- tetragonal SrZrO3 in I4/mcm, -2% uniaxial strain along [110]: PBE cell volume per atom 14.0 Å3/atom [experimental value: unstrained SrZrO3 (Pnma): volume = 13.79 Å³/atom (diffraction)]